First-principles data

Formula & Symmetry & System & Theory & Calculated band gap [eV] & experiment \\
\hline
BaCu2S2 & I4/mmm & (100) surface, 5.8 Å film & rSCAN & 0.0 & bulk BaCu2S2 (α, Pnma): band gap 2.3 eV \\
Al$_3$InGaAs$_5$ & Pm, no. 6 & - & DFT (r2SCAN) & 1.3 & - \\
Sr2MgWO6 & I4/m & (100) surface, 11.3 Å film & DFT (PBE) & 2.1 & bulk Sr2MgWO6 (I4/m): optical gap 3.6 eV (onset of absorption, approximate) \\
(010) Ga$_3$AlN$_3$P surface & Cm, no. 8 & 5.0 Å film & rev-vdW-DF2 & 1.3 & - \\
LiGaSe$_2$ & I-42d, no. 122 & - & DFT (LDA) & 2.0 & band gap 3.4 eV (powder, optical band gap) \\
CrNbS4 & Cm & - & DFT (PBE) & 0.0 & - \\
NbTe$_4$ & P4/mcc, no. 124 & - & PBE0 & 0.0 & band gap 0 eV (metallic, no gap) \\
(11-20) CdZnTe$_2$ surface & R3m, no. 160 & 9.0 Å film & HSE06@PBE & 2.2 & - \\
CrSBr & Pmmn, no. 59 & freestanding sheet, 1 layer & DFT (r2SCAN) & 1.2 & CrSBr (Pmmn): optical gap 1.33 eV (film, 3 layers, 4 K, micro-photoluminescence) \\
Zn3S2Se & Imm2 & (010) surface, 11.6 Å film & HSE06@PBE & 3.1 & - \\
NiV2O6 & C2/m & - & rev-vdW-DF2 & 0.9 & - \\
AgCuIn4 & I422 & (100) surface, 10.3 Å film & vdW-DF-cx & 0.0 & - \\
Ga$_6$Te$_3$SeS$_2$ & - & freestanding sheet & DFT (r2SCAN) & 1.5 & - \\
CdZnS2 & P3m1 & - & PBE0@PBE & 3.2 & - \\
MgZnSi$_2$N$_4$ & Pc, no. 7 & - & DFT (PBE) & 3.4 & - \\
(001) alpha-cristobalite SiO$_2$ surface & P4$_1$2$_1$2, no. 92 & 7.0 Å film & DFT (PBEsol) & 3.6 & bulk SiO2 (phase not stated): band gap 9.0 eV (indirect) \\